Simulation summary

SrNdCrRuO₆ (P2₁, No. 4)
functional: DFT-HSE06
remark: 4f levels left out
computed band gap: 1.97 eV

RaTl2GePo4 (P-421c)
functional: DFT-HSE06
computed band gap: 0.45 eV

KAgC (C2/m, No. 12), no spin
functional: DFT-r2SCAN
computed band gap: 0.00 eV

CaMgZr₂N₄ (R3̄m, No. 166)
functional: DFT-HSE06
computed band gap: 1.69 eV

MgZnTe2 (I-42d)
functional: DFT-HSE06
computed band gap: 2.72 eV

Sr2Ca2NiMnNb2O12 (Cc)
functional: DFT-HSE06
computed band gap: 1.90 eV

Mn₂NiAl₃ (P3̄m1, No. 164)
functional: DFT-r2SCAN
computed band gap: 0.00 eV

Zn4B6O13 (I-43m)
functional: DFT-HSE06
computed band gap: 5.44 eV
experimental value: band gap = 5.71 eV (UV cutoff edge in transmission)

V₂Fe₂C (P4/nmm, No. 129)
functional: DFT-r2SCAN
computed band gap: 0.00 eV

K₆Ag₆BrF₂₃ (Cm, No. 8)
functional: DFT-HSE06
computed band gap: 2.21 eV

CuFeO(AsO₄) (Pnma, No. 62)
functional: DFT-HSE06
computed band gap: 3.68 eV

Pb₃SnTe₄ (P4/mmm, No. 123)
functional: DFT-HSE06
remark: without spin-orbit coupling
computed band gap: 0.65 eV

In2BiAs (I-42d)
functional: r²SCAN+rVV10
computed band gap: 0.00 eV

Ti₂ReO₆ (Pbcn, No. 60)
functional: DFT-r2SCAN
computed band gap: 1.08 eV

Na10CaIn8TiS20 (P2)
functional: GW (G₀W₀@r²SCAN)
computed band gap: 2.71 eV

LaMoN3 (Cm)
functional: DFT-HSE06
computed band gap: 0.82 eV